NiAl5 (No. 12) | PET-OMat-S (machine-learned potential) (remark: without LO-TO splitting) | highest zone-center phonon frequency: 385 cm-1
W10GeSi5 (No. 42) | PET-MAD-S 1.6 (machine-learned potential) (remark: without LO-TO splitting) | highest zone-center phonon frequency: 464 cm-1
TaMoCo4Ni2 (No. 38) | EAM (force field) (remark: without LO-TO splitting) | highest zone-center phonon frequency: 301 cm-1
W2Ta3 (No. 69) | PET-OMAD-S (machine-learned potential) (remark: without LO-TO splitting) | highest zone-center phonon frequency: 187 cm-1
In4P2AsSb (No. 160) | GFN1-xTB (tight binding) (remark: without LO-TO splitting) | highest zone-center phonon frequency: 330 cm-1
TiTa (No. 65), -0.8% uniaxial strain along [100] | PET-OMAD-S (machine-learned potential) (remark: without LO-TO splitting) | highest zone-center phonon frequency: 184 cm-1
Al4PAs2Sb (P3m1), on the lattice of Ga4PAs2Sb | PET-MAD-S 1.6 (machine-learned potential) (remark: without LO-TO splitting) | highest zone-center phonon frequency: 433 cm-1
Ga2Al2PAs3 (No. 115), +1% biaxial strain in the (001) plane | r2SCAN meta-GGA (remark: without LO-TO splitting) | highest zone-center phonon frequency: 420 cm-1
Mn2AlC2 (Cmmm) | MACE-MPA-0 (machine-learned potential) (remark: doubtful: it relaxed to a cell whose proportions differ from the given one's by over 8%; without LO-TO splitting) | highest zone-center phonon frequency: 487 cm-1
InS (No. 12), +3% biaxial strain in the (010) plane | DFT-LDA (remark: without LO-TO splitting) | highest zone-center phonon frequency: 281 cm-1; vs lab value: unstrained InS (Pnnm): highest zone-centre phonon = 317.6 cm⁻¹ (single crystal, 300 K, Raman scattering)
CuPt-ordered In2AsSb | WC (remark: without LO-TO splitting) | highest zone-center phonon frequency: 210 cm-1
Zn2GaAl3O8 (No. 8) | MACE-MPA-0 (machine-learned potential) (remark: without LO-TO splitting) | highest zone-center phonon frequency: 798 cm-1
GeSSe (No. 156), +1% uniaxial strain along [1-100] | PBE+D3(BJ) (remark: without LO-TO splitting) | highest zone-center phonon frequency: 347 cm-1
AuCu I, -0.5% biaxial strain in the (001) plane | DFT-LDA (remark: without LO-TO splitting) | highest zone-center phonon frequency: 211 cm-1
Ba2SrTi3O9 (No. 38) | rigid-ion Morse (force field) (remark: doubtful: this method may have relaxed the cell to another structure than the given one; without LO-TO splitting) | highest zone-center phonon frequency: 695 cm-1
NaAlSi (No. 129), +1.5% uniaxial strain along [001], other dimensions held | PET-MAD-S 1.6 (machine-learned potential) (remark: without LO-TO splitting) | highest zone-center phonon frequency: 397 cm-1
Sr2OI2 (Cmmm) | SevenNet-0 (machine-learned potential) (remark: without LO-TO splitting) | highest zone-center phonon frequency: 332 cm-1
TiMoCN (No. 156) | PET-OMAD-S (machine-learned potential) (remark: without LO-TO splitting) | highest zone-center phonon frequency: 726 cm-1
wurtzite InP (No. 186), -0.8% uniaxial strain along [1-100] | DFT (PBE) (remark: without LO-TO splitting) | highest zone-center phonon frequency: 316 cm-1; vs lab value: unstrained InP (zinc blende, F-43m): highest zone-centre phonon = 302 cm⁻¹ (confocal micro-Raman)
InGaN2 (P3m1) | MACE-MPA-0 (machine-learned potential) (remark: without LO-TO splitting) | highest zone-center phonon frequency: 634 cm-1
LiAgS (No. 216) | DFT (PBEsol) (remark: without LO-TO splitting) | highest zone-center phonon frequency: 277 cm-1
In3GaTe2Se2 (No. 156), -1.5% uniaxial strain along [1-100] | PBE+D3(BJ) (remark: without LO-TO splitting) | highest zone-center phonon frequency: 247 cm-1
Ba3ZnP2S (No. 123), at 1.5 GPa | DFT (PBE) (remark: without LO-TO splitting) | highest zone-center phonon frequency: 417 cm-1
WSe3 (Pm-3m) | PET-MAD-S 1.6 (machine-learned potential) (remark: without LO-TO splitting) | highest zone-center phonon frequency: 233 cm-1
In2PAs (No. 115) | GFN1-xTB (tight binding) (remark: without LO-TO splitting) | highest zone-center phonon frequency: 327 cm-1
Li2PdAl (No. 216) | DFT (PBE) (remark: without LO-TO splitting) | highest zone-center phonon frequency: 423 cm-1
tetragonal BaSnF4, +3% uniaxial strain along [110] | PBE+D3(BJ) (remark: without LO-TO splitting) | highest zone-center phonon frequency: 444 cm-1; vs lab value: BaSnF4 (P4/nmm): highest zone-centre phonon = 467 cm⁻¹ (powder, Raman at ambient pressure)
Hg5S2Se2Te (No. 160) | PET-OMat-S (machine-learned potential) (remark: without LO-TO splitting) | highest zone-center phonon frequency: 239 cm-1
MnCu7Bi4 (No. 38) | SevenNet-l3i5 (machine-learned potential) (remark: doubtful: it relaxed to a cell whose proportions differ from the given one's by over 8%; without LO-TO splitting) | highest zone-center phonon frequency: 199 cm-1
Li4SnS3O (No. 36) | SevenNet-l3i5 (machine-learned potential) (remark: without LO-TO splitting) | highest zone-center phonon frequency: 519 cm-1
WN2 (No. 187) | DFT (PBE) (remark: without LO-TO splitting) | highest zone-center phonon frequency: 1057 cm-1
GeSiO4 (No. 65) | PET-MAD-S 1.6 (machine-learned potential) (remark: without LO-TO splitting) | highest zone-center phonon frequency: 888 cm-1